DFT results

- S$_{4}$Se$_{3}$Zn$_{7}$ (space group #160), R3m atomic arrangement with 43% mixed pairs: PET-OMat-S+D3(BJ) (machine-learned potential) volume 20.8 Å³ per atom
- Ca$_{2}$O$_{6}$SnTi (space group #123): rigid-ion Morse (force field) volume 12.2 Å³ per atom
- wurtzite cadmium telluride (space group #186), uniaxially strained by -1% along [0001]: GGA-PBE volume 36.1 Å³ per atom; vs expt.: unstrained CdTe (F-43m): volume 34.01 Å³/atom (diffraction)
- PtSe$_{4}$Zr (space group #10), P = 3 GPa: PET-OMAD-S+D3(BJ) (machine-learned potential) volume 19.5 Å³ per atom